orthorhombic ZnTh<sub>2</sub>N<sub>3</sub> [Immm, no. 71]
functional: PBEsol
heat of formation: -1.3 eV per atom

GaP [Pa-3]
functional: PBEsol
remark: without LO-TO splitting
highest phonon wavenumber at q = 0 (without LO–TO splitting): 369 cm^-1
measured: GaP (zinc blende, F-43m): highest zone-centre phonon = 367.3 cm⁻¹ (300 K, Raman scattering)